GGA-PBEsol gives HfNi₆Ge₃Si₃ in P6̄m2 a formation enthalpy of -0.51 eV/atom.

HSE gives ordered Hf₀.₅Ti₀.₅O₂ in I4̄m2 (+1.5% (110) biaxial strain) a theoretical lowest direct bandgap of 4.000 eV.

GGA-PBEsol predicts that CsCl-type MnPd (+1.5% (001) biaxial strain, out-of-plane dimension fixed) has a net magnetic moment μ of 0.00 μB/atom.

GGA-PBE predicts that LiTlSn₂As₄ in I4̄ (pressure: 3 GPa) has a V/N of 26.8 Å^3/atom.

PET-OMat-S (machine-learned potential) predicts that Mg3Cd3As4 in P-42m has a frequency of the lowest Γ-point optical mode (negative values denote imaginary frequencies) of -56.63 cm⁻¹.

GGA-PBEsol gives Ge2SiC in Pmm2 (at 5 GPa) a longest Si–neighbour distance in the first coordination sphere of 2.311 Å and a relative volume variation of -4.266 %.

GGA-PBEsol predicts that HfVCSi in R3m (pressure: 5 GPa) (remark: doubtful: the average over energy may be far from the value at the Fermi level itself, and can even change the other way) has a mean density of states in a window of roughly ±0.2 eV centred on E_F of 0.685 states/eV per atom.

GGA-PBEsol predicts that TiTa2NbCo8 in R3m (+1.6% uniaxial strain along [0001], other dimensions held) has a mean density of states in a window of roughly ±0.4 eV centred on E_F of 1.439 states/eV per atom, a spin polarization ratio near the Fermi energy of -8.79 %, a highest spin magnetic moment among all atomic sites of 0.297 μ_B, a total energy per atom referenced to zero strain of 4.087 meV atom⁻¹ and a σ (uniaxial, tension positive) of 6.847 GPa.

SevenNet-l3i5 (machine-learned potential) predicts that Ga₂CO in P3m1 has an arithmetic mean of the Voigt and Reuss shear moduli of 53.50 GPa, a Hill-averaged Young's modulus of 141.6 GPa, an elastic modulus C11 of 240.1 GPa, an elastic modulus C12 of 136.2 GPa, an elastic modulus C13 of 79.48 GPa and an elastic modulus C33 of 171.2 GPa.

AM05 predicts that CaIn2Si2 in P4mm (+2% biaxial strain in the (001) plane) has a mean density of states in a window of roughly ±0.2 eV centred on E_F of 0.206 states/eV per atom, a total energy per atom referenced to zero strain of 6.561 meV atom⁻¹ and a mean biaxial stress (tension positive) of 1.739 GPa.

GGA-PBE gives L10 PtPd in P4/mmm (+1.5% biaxial strain in the (001) plane) an a of 2.835 Å, a unit-cell parameter c of 3.863 Å, a ρ of 16.12 g/cc, an average distance from each atom to its closest neighbor of 2.784 Å, a minimum first-shell distance around Pt of 2.784 Å and a longest Pt–neighbour distance in the first coordination sphere of 2.835 Å.

r²SCAN predicts that an ultrathin sheet of MoSSe has an a of 3.251 Å, a unit-cell parameter b of 5.625 Å, an average distance from each atom to its closest neighbor of 2.445 Å, a thickness between the outermost atoms of 3.345 Å, a minimum first-shell distance around Se of 2.527 Å and a longest Se–neighbour distance in the first coordination sphere of 2.535 Å.

Experimentally, unstrained RbMnF3 (perovskite, Pm-3m) has a density of 4.32 g/cm³. GGA-PBEsol predicts that cubic RbMnF₃ (-1.5% (001) biaxial strain) has a ρ of 4.428 g/cc, an average distance from each atom to its closest neighbor of 2.264 Å, a minimum first-shell distance around Mn of 2.080 Å, a longest Mn–neighbour distance in the first coordination sphere of 2.138 Å and an out-of-plane strain ε_⊥ for the (001) orientation of 1.213 %.

GGA-PBE gives Ir₂NiCuAl₄ in Cmmm (uniaxially strained by -1.2% along [010]) a V/N of 13.2 Å^3/atom.

GGA-PBEsol predicts that CuPt-ordered InP₀.₅As₀.₅ in R3m (uniaxial [0001] strain of +1%, laterally clamped) has an average distance from each atom to its closest neighbor of 2.580 Å, a minimum first-shell distance around P of 2.562 Å and a longest P–neighbour distance in the first coordination sphere of 2.579 Å.

GGA-PBEsol predicts that MgTiCo6C2 in P4/mmm (+1% uniaxial strain along [100]) (remark: doubtful: the average over energy may be far from the value at the Fermi level itself, and can even change the other way) has a mean density of states in a window of roughly ±0.2 eV centred on E_F of 0.443 states/eV per atom.

LDA gives ZrCoBi in F-43m a conduction-band effective mass of 1.63 m₀.

PET-OMat-S (machine-learned potential) predicts that PtPdSn2 in P-3m1 has an elastic modulus C44 of 50.58 GPa, an isotropic Poisson ratio (VRH) of 0.362, a longitudinal wave velocity of the polycrystalline aggregate of 3.758 km/s, a speed of sound (shear waves, polycrystal) of 1.747 km/s and a Debye temperature (elastic) of 213.0 K.

optB86b-vdW gives GeTiO3 in Pm-3m (remark: doubtful) a conduction-band effective mass of 0.63 m₀.

MACE-MPA-0 (machine-learned potential) gives AuInSeTe in R3m (+2.4% uniaxial strain along [0001], other dimensions held) a total energy per atom referenced to zero strain of 1.622 meV atom⁻¹ and a σ (uniaxial, tension positive) of 0.631 GPa.

Experiment gives unstrained BaMnGe (P4/nmm) an ordered moment of 3.7 μB (powder, for Mn, neutron diffraction). r²SCAN gives BaMnGe in P4/nmm (-2.4% (001) biaxial strain) a mean density of states in a window of roughly ±0.2 eV centred on E_F of 0.382 states/eV per atom and a highest spin magnetic moment among all atomic sites of 3.815 μ_B.

rev-vdW-DF2 predicts that ordered W₀.₇₅Mo₀.₂₅Se₀.₅Te₁.₅ in Pm has a V/N of 25.7 Å^3/atom.

PBE0@PBE predicts that α-LiH₂N in I4̄ has a theoretical bandgap of 5.58 eV.

LDA predicts that ordered ScIn₀.₅Al₀.₅O₃ in R3 (54% unlike-species pairs, R3 ordering) has a relative energy taking the R3 atomic ordering with 46% unlike-species pairs as zero of 7.606 meV atom⁻¹.

revPBE predicts that AuGaAl in F-43m (+4.5% biaxial strain in the (001) plane) has a mean density of states in a window of roughly ±0.2 eV centred on E_F of 0.344 states/eV per atom, an average Fermi velocity of 9.969 10⁵ m/s, a total energy per atom referenced to zero strain of 19.57 meV atom⁻¹ and a mean biaxial stress (tension positive) of 3.236 GPa.

vdW-DF-C09 predicts that wurtzite Si₀.₅Ge₀.₅ (uniaxially strained by -3% along [112̄0]) has a total energy per atom referenced to zero strain of 9.396 meV atom⁻¹ and a σ (uniaxial, tension positive) of -4.635 GPa.

Measurements on Gd (P63/mmc) find a volume of 33.10 Å³/atom (diffraction). GGA-PBE predicts that hcp Gd has a V/N of 33.5 Å^3/atom.

rev-vdW-DF2 predicts that ordered PbS₀.₂₅Se₀.₅Te₀.₂₅ in Pm has a ρ of 7.834 g/cc, an average distance from each atom to its closest neighbor of 2.972 Å, an a of 4.415 Å, a unit-cell parameter b of 4.387 Å, a unit-cell parameter c of 12.55 Å and an angle β between the conventional lattice vectors a and c of 90.36 deg.

GGA-PBE predicts that Pb₂CdSn₃Te₆ in P4/mmm has a frequency of the lowest Γ-point optical mode (negative values denote imaginary frequencies) of -43.34 cm⁻¹.

GGA-PBE gives CuNi in P4/nmm a mean density of states in a window of roughly ±0.2 eV centred on E_F of 1.071 states/eV per atom, an average Fermi velocity of 2.588 10⁵ m/s, a spin polarization ratio near the Fermi energy of -61.94 %, a highest spin magnetic moment among all atomic sites of 0.448 μ_B, an orientationally averaged unscreened plasma frequency of 5.500 eV and an ω_p (basal plane) of 5.644 eV.

GGA-PBEsol predicts that NaH in Fm3̄m (-0.75% (001) biaxial strain) has a total energy per atom referenced to zero strain of 0.305 meV atom⁻¹ and a mean biaxial stress (tension positive) of -0.432 GPa.

RPBE predicts that BeCd₃S₃Se in R3m has a conduction-band effective mass of 0.15 m₀.